DFT results

Within MACE-MPA-0 (machine-learned potential), Mg₂CuO₃ (space group Immm, no. 71) (remark: without LO-TO splitting) is found to have a highest optical phonon frequency at Γ of 450 cm-1.
Within PET-OMAD-S (machine-learned potential), Cd3HgTe4 (space group P3m1) (remark: without LO-TO splitting) is found to have a highest optical phonon frequency at Γ of 155 cm-1.
Within DFT (PBE), Na₄RuPtSb₄ (space group C2/m, no. 12) (uniaxial [010] strain of +2.25%) is found to have an average volume per atom of 26.1 Å³/atom.
Within DFT (PBEsol), K₆Si₂O₇ (space group P2₁/c, no. 14) (uniaxial [010] strain of +1.6%) is found to have an average volume per atom of 16.9 Å³/atom. When unstrained K6Si2O7 (P21/c) is measured, the volume is 17.05 Å³/atom (diffraction).
MgSiO3 (space group R3c) was studied in r²SCAN+rVV10, where its bulk modulus K equals 248 GPa. Experiment gives MgSiO3 (ilmenite) a bulk modulus of 212 GPa (isothermal).
Within PET-OMat-S (machine-learned potential), TiNb5 (space group P2/m) is found to have a G_VRH of 19.32 GPa and a polycrystalline Young's modulus (Hill) of 55.66 GPa.
TiNb (space group Cmmm, no. 65) ((010)-plane biaxial strain: +2%) was studied in DFT (PBEsol), where its average volume per atom equals 17.3 Å³/atom.
CaMg₂Bi₂ (space group P3̄m1, no. 164) was studied in r²SCAN0, where its calculated bandgap equals 2.01 eV.